Simulation summary

Calculations on K2CuVSe4 (Fddd) (no spin) with GGA-PBE yield a cell volume per atom of 28.7 Å³ per atom. In experiments on K2CuVSe4 (Fddd), the volume is 27.39 Å³/atom (293 K, diffraction).
Calculations on Ag6GeO4I2 (R3) with r²SCAN yield a cell volume per atom of 20.1 Å³ per atom.
Calculations on LiGaO2 (Fd-3m) with r²SCAN yield a cell volume per atom of 8.8 Å³ per atom. Experiment gives LiGaO2 (Pna21) a volume of 10.75 Å³/atom (diffraction).
With r2SCAN+rVV10, we obtain for LuYCl6 (P-6) a cell volume per atom of 23.3 Å³ per atom.